DFT results

Nb9Sn4C6 [R-3m] by r2SCAN+rVV10 -> calculated band gap 0.00 eV
cubic BaZrO3 by DFT-HSE06 -> calculated band gap 4.72 eV; vs expt.: band gap 5.02 eV (powder, diffuse reflectance)
CaSn2Ru(SO4)6 [R3] by HSEsol -> calculated band gap 1.67 eV
Na4Lu3In(P2S6)4 [R3, #146] by r2SCAN+rVV10 -> calculated band gap 2.82 eV